First-principles data

| crystal | symmetry | case | theory | result | measured |
|---|---|---|---|---|---|
| VSe | Cmcm | +3% uniaxial strain along [010] | DFT (PBEsol) | unit-cell parameter a 3.787 Å; b-axis length 6.148 Å; cell length c 5.844 Å; density ρ 6.341 g/cm³; average distance from each atom to its closest neighbor 2.570 Å; d_min(V–first shell) 2.570 Å | - |
| Cs2SiS3 | C2/m | +3% uniaxial strain along [100] | HSE06 hybrid DFT | unit-cell parameter a 14.36 Å; b-axis length 7.198 Å; cell length c 10.19 Å; density ρ 3.090 g/cm³; average distance from each atom to its closest neighbor 2.578 Å; d_min(S–first shell) 2.073 Å | - |
| MgHfRh4Zn2 | #123 | P4/mmm chemical order, 100% hetero-pairs | r2SCAN meta-GGA | unit-cell parameter a 4.343 Å; cell length c 6.148 Å; density ρ 10.67 g/cm³; average distance from each atom to its closest neighbor 2.654 Å | - |
| Pd9NiAg2 | #123 | -2% isotropic strain within the (001) plane | DFT (PBEsol) | unit-cell parameter a 3.806 Å; cell length c 11.89 Å; density ρ 11.88 g/cm³; average distance from each atom to its closest neighbor 2.682 Å; d_min(Ni–first shell) 2.672 Å; maximum distance from Ni to its first-shell neighbors 2.692 Å | - |
| Ti3Co7 | #12 | P = 5 GPa | r2SCAN meta-GGA | unit-cell parameter a 12.96 Å; b-axis length 3.577 Å; cell length c 4.980 Å; density ρ 8.235 g/cm³; average distance from each atom to its closest neighbor 2.428 Å; d_min(Ti–first shell) 2.373 Å | - |
| Ag2AuIn4 | #12 | - | DFT (PBEsol) | unit-cell parameter a 8.059 Å; b-axis length 4.062 Å; cell length c 9.918 Å; density ρ 9.214 g/cm³; average distance from each atom to its closest neighbor 2.786 Å; lattice angle β of the conventional cell 104.5 deg | - |
| Mn4Fe2AlGa | #47 | - | DFT (PBEsol) | unit-cell parameter a 3.107 Å; b-axis length 3.860 Å; cell length c 7.719 Å; density ρ 7.680 g/cm³; average distance from each atom to its closest neighbor 2.473 Å | - |
| RuMn | P4/mmm | - | DFT (PBEsol) | unit-cell parameter a 2.608 Å; cell length c 3.592 Å; density ρ 10.60 g/cm³; average distance from each atom to its closest neighbor 2.574 Å | - |
| Sc2S | #186 | - | r2SCAN meta-GGA | unit-cell parameter a 3.542 Å; cell length c 11.48 Å; density ρ 3.249 g/cm³; average distance from each atom to its closest neighbor 2.559 Å; d_min(S–first shell) 2.558 Å; maximum distance from S to its first-shell neighbors 2.561 Å | - |
| SrPdS2O | #63 | - | r2SCAN meta-GGA | unit-cell parameter a 5.152 Å; b-axis length 12.04 Å; cell length c 6.036 Å; density ρ 4.864 g/cm³; average distance from each atom to its closest neighbor 2.240 Å | - |
| Ni6PtGe4 | #156 | - | DFT (PBEsol) | unit-cell parameter a 3.960 Å; cell length c 10.47 Å; density ρ 9.785 g/cm³; average distance from each atom to its closest neighbor 2.370 Å | - |
| Ag4TeSe5 | I4/m | - | r2SCAN meta-GGA | unit-cell parameter a 8.856 Å; cell length c 5.572 Å; density ρ 7.249 g/cm³; average distance from each atom to its closest neighbor 2.743 Å | - |
| Fe2CoAl2Ga2 | #69 | -1.5% isotropic strain within the (001) plane | r2SCAN meta-GGA | unit-cell parameter a 5.602 Å; b-axis length 7.794 Å; cell length c 8.026 Å; density ρ 6.900 g/cm³; average distance from each atom to its closest neighbor 2.400 Å; d_min(Fe–first shell) 2.400 Å | - |
| Cu2ZnSiS2Se2 | #42 | P = 8 GPa | r2SCAN meta-GGA | unit-cell parameter a 7.316 Å; b-axis length 7.466 Å; cell length c 10.49 Å; density ρ 5.132 g/cm³; average distance from each atom to its closest neighbor 2.197 Å | - |
| CS2 | #64 | P = 1 GPa | HSE06+D3 | unit-cell parameter a 6.199 Å; b-axis length 5.309 Å; cell length c 9.117 Å; density ρ 1.685 g/cm³; average distance from each atom to its closest neighbor 1.541 Å; d_min(S–first shell) 1.541 Å | CS2 (Cmce): a = 6.344, b = 5.524, c = 8.997 Å (single crystal, 143 K, single-crystal X-ray diffraction, on the paper's own axes); CS2 (Cmce) at ambient pressure: density = 1.554 g/cm³ |
| TiPd2Ag4 | C2/m | +1% uniaxial strain along [010] | r2SCAN meta-GGA | unit-cell parameter a 9.509 Å; b-axis length 3.763 Å; cell length c 6.430 Å; density ρ 10.05 g/cm³; average distance from each atom to its closest neighbor 2.720 Å; d_min(Pd–first shell) 2.660 Å | - |
| MoNbAs3 | C2/m | -1.6% biaxial strain in the (100) plane | r2SCAN meta-GGA | unit-cell parameter a 13.84 Å; b-axis length 3.250 Å; cell length c 9.887 Å; density ρ 7.615 g/cm³; average distance from each atom to its closest neighbor 2.517 Å; d_min(Mo–first shell) 2.495 Å | - |
| Sc6CoNi | #47 | +2.4% axial strain in the [010] direction | DFT (PBEsol) | unit-cell parameter a 3.134 Å; b-axis length 6.470 Å; cell length c 7.722 Å; density ρ 4.109 g/cm³; average distance from each atom to its closest neighbor 2.795 Å; d_min(Sc–first shell) 2.677 Å | - |
| V2Sn | #139 | - | r2SCAN meta-GGA | unit-cell parameter a 3.257 Å; cell length c 8.882 Å; density ρ 7.774 g/cm³; average distance from each atom to its closest neighbor 2.644 Å; d_min(Sn–first shell) 2.791 Å; maximum distance from Sn to its first-shell neighbors 2.833 Å | - |
| Cu3AuIn5Sn3 | #8 | - | r2SCAN meta-GGA | unit-cell parameter a 9.054 Å; b-axis length 9.065 Å; cell length c 7.858 Å; density ρ 8.296 g/cm³; average distance from each atom to its closest neighbor 2.754 Å; lattice angle β of the conventional cell 125.1 deg | - |
| C16H11N3 | #2 | P = 4 GPa | HSE06+D3 | unit-cell parameter a 8.022 Å; b-axis length 8.108 Å; cell length c 8.464 Å; density ρ 1.677 g/cm³; average distance from each atom to its closest neighbor 1.155 Å; d_min(H–first shell) 1.073 Å | - |
| Hf2TiVO8 | Pmm2 | at 3 GPa | r2SCAN meta-GGA | unit-cell parameter a 3.823 Å; b-axis length 3.889 Å; cell length c 9.922 Å; density ρ 6.572 g/cm³; average distance from each atom to its closest neighbor 1.957 Å; d_min(Hf–first shell) 1.987 Å | - |
| HfRh5 | #65 | - | r2SCAN meta-GGA | unit-cell parameter a 3.865 Å; b-axis length 11.74 Å; cell length c 3.869 Å; density ρ 13.11 g/cm³; average distance from each atom to its closest neighbor 2.706 Å; d_min(Hf–first shell) 2.735 Å | - |
| Li2MnSiSe4 | #121 | - | HSE06 hybrid DFT | unit-cell parameter a 5.661 Å; cell length c 11.62 Å; density ρ 3.680 g/cm³; average distance from each atom to its closest neighbor 2.379 Å; d_min(Mn–first shell) 2.589 Å; maximum distance from Mn to its first-shell neighbors 2.589 Å | - |